When tetragonal InAgS2 (r2SCAN-optimized structure) is calculated with r²SCAN0, the calculated energy gap is 2.37 eV. As measured, it has a band gap of 1.87 eV (300 K).
When demicheleite-(Br) (BiSBr) (geometry: r2SCAN-rVV10) is calculated with G0W0@PBE, the calculated energy gap is 2.66 eV. In experiments on BiSBr (Pnma), the optical gap is 1.96 eV (optical absorption).